Simulation summary

When body-centered cubic Rb is calculated with GGA-PBEsol, the volume is 86.2 Å3/atom. Experiment gives it a volume of 88.37 Å³/atom (77 K, diffraction).